Computed values

* alumotantite (AlTaO₄): DFT-PBE calculated widest gap near the Fermi level 3.392 eV, calculated gap between filled and empty levels 3.392 eV
* ordered WSe₁.₇₅Te₀.₂₅ [P3m1, trigonal], substitutional I impurity at the Se site (site 7 of 7), 1/21 substitution: r2SCAN+rVV10 calculated widest gap near the Fermi level 0.674 eV, calculated gap between filled and empty levels 0.000 eV
* cubic perovskite BaZrO₃, neutral Zr self-interstitial, 40 atoms per supercell: DFT-HSE06 (remark: doubtful: the moment doesn't fit the electron count, so bands are partly filled on this k-mesh) calculated widest gap near the Fermi level 2.580 eV, calculated gap between filled and empty levels 0.000 eV, net spin moment of the cell 3 μB, largest spin moment on one atom 0.855 μB [lab value: undoped BaZrO3 (Pm-3m): band gap 5.1 eV (powder, UV-vis diffuse reflectance)]
* CdCl₂, 2D slab: TPSS calculated widest gap near the Fermi level 4.269 eV, calculated gap between filled and empty levels 4.269 eV
* ferroelectric LiTaO₃ [R3c, rhombohedral], substitutional Hf impurity at the Ta site, dopant: Hf, 12.5%: DFT-PBE calculated widest gap near the Fermi level 3.617 eV, calculated gap between filled and empty levels 0.000 eV [lab value: undoped LiTaO3 (R3c): band gap 4.7 eV]
* Cd₂Zn₂S₃Se [P3m1, trigonal], neutral Cd self-interstitial, 32 atoms per supercell: vdW-DF-cx calculated widest gap near the Fermi level 0.201 eV, calculated gap between filled and empty levels 0.032 eV
* thortveitite-type Y₂Si₂O₇, neutral vacancy on the O sublattice (site 2 of 3), 33 atoms per supercell: PW91 calculated widest gap near the Fermi level 4.181 eV, calculated gap between filled and empty levels 4.181 eV
* CdZnS2 [P-4m2], neutral Cd-on-S antisite, 32-atom cell: HSE06@PBE calculated widest gap near the Fermi level 1.627 eV, calculated gap between filled and empty levels 1.058 eV
* TlSe-type TlInSe₂, substitutional Mg impurity at the Tl site, dopant: Mg, 12.5%: DFT-PBE calculated widest gap near the Fermi level 0.933 eV, calculated gap between filled and empty levels 0.000 eV [lab value: undoped TlInSe2 (I4/mcm): band gap 1.21 eV (single crystal, indirect)]
* α-CaF₂: HSE06+D3(BJ) calculated widest gap near the Fermi level 9.200 eV, calculated gap between filled and empty levels 9.200 eV [lab value: band gap 12.1 eV (bulk)]
* GaAlO₃ [R32, rhombohedral], neutral vacancy on the Al sublattice, 40 atoms per supercell: DFT-HSE06 calculated widest gap near the Fermi level 4.413 eV, calculated gap between filled and empty levels 0.467 eV, net spin moment of the cell 3 μB, largest spin moment on one atom 0.549 μB [lab value: GaAlO3 (alloy, R-3c): band gap 6.45 eV (film, XPS energy-loss onset)]
* epsilon-InSe [P-6m2], neutral Se vacancy (site 1 of 2), 32-atom cell: PBE+D3(BJ) calculated widest gap near the Fermi level 0.365 eV, calculated gap between filled and empty levels 0.365 eV [lab value: undoped InSe (P-6m2): band gap 1.31 eV (4 K, near-band-edge photoluminescence peak)]
* LaSi₂TaO₈ [I4̄m2, tetragonal], neutral vacancy on the La sublattice, 48 atoms per supercell: DFT-r2SCAN calculated widest gap near the Fermi level 3.511 eV, calculated gap between filled and empty levels 0.000 eV
* Ti₂Si₃C₅ [P3m1, trigonal]: DFT (LDA) calculated widest gap near the Fermi level 1.012 eV, calculated gap between filled and empty levels 1.012 eV
* Sb₆SeTe₈ [P1, triclinic], neutral vacancy on the Sb sublattice (site 6 of 6), 30 atoms per supercell: DFT-HSE06 calculated widest gap near the Fermi level 0.599 eV, calculated gap between filled and empty levels 0.000 eV
* greenockite (CdS), ε_biaxial = -0.8%, strain plane (0001): DFT-PBE calculated widest gap near the Fermi level 1.100 eV, calculated gap between filled and empty levels 1.100 eV [lab value: unstrained CdS (wurtzite, P63mc): band gap 2.42 eV (at Γ)]
* LiH [R3̄m, rhombohedral], ε_biaxial = -2.4%, strain plane (111): PBE+D3(BJ) calculated widest gap near the Fermi level 2.949 eV, calculated gap between filled and empty levels 2.949 eV
* 8H-ZnS [P6₃mc, hexagonal]: DFT-PBE calculated widest gap near the Fermi level 2.557 eV, calculated gap between filled and empty levels 2.557 eV [lab value: band gap 3.83 eV (8H)]
* trigonal Se [P3₁21, trigonal], neutral Se self-interstitial, 27 atoms per supercell: PBE0@PBE calculated widest gap near the Fermi level 2.006 eV, calculated gap between filled and empty levels 2.006 eV [lab value: undoped Se (hexagonal, P3121): band gap 1.74 eV (300 K)]
* ordered Si₀.₅Ge₀.₅ [P1, triclinic], substitutional Sb impurity at the Ge site (site 6 of 6), 1/24 substitution: DFT-r2SCAN calculated widest gap near the Fermi level 0.690 eV, calculated gap between filled and empty levels 0.000 eV [lab value: Si0.5Ge0.5 (alloy, amorphous): optical gap 1.43 eV (film, hydrogenated a-Si,Ge:H, about 50 at.% Ge, magnetron sputtered, Tauc plot)]
* InGa₂AlO₆ [R3, rhombohedral]: PBEsol+D3 calculated widest gap near the Fermi level 2.358 eV, calculated gap between filled and empty levels 2.358 eV
* ordered Ge₀.₈₇₅Si₀.₁₂₅ [P3m1, trigonal]: DFT-HSE06 calculated widest gap near the Fermi level 0.765 eV, calculated gap between filled and empty levels 0.765 eV
* ordered In₁.₅Al₀.₅O₃ [R3, rhombohedral], neutral In-on-Al antisite defect, 40 atoms per supercell: HSE06@PBE calculated widest gap near the Fermi level 3.061 eV, calculated gap between filled and empty levels 3.061 eV
* ordered SnS₁.₅Se₀.₅ [R3̄m, rhombohedral]: DFT-r2SCAN calculated widest gap near the Fermi level 1.077 eV, calculated gap between filled and empty levels 1.077 eV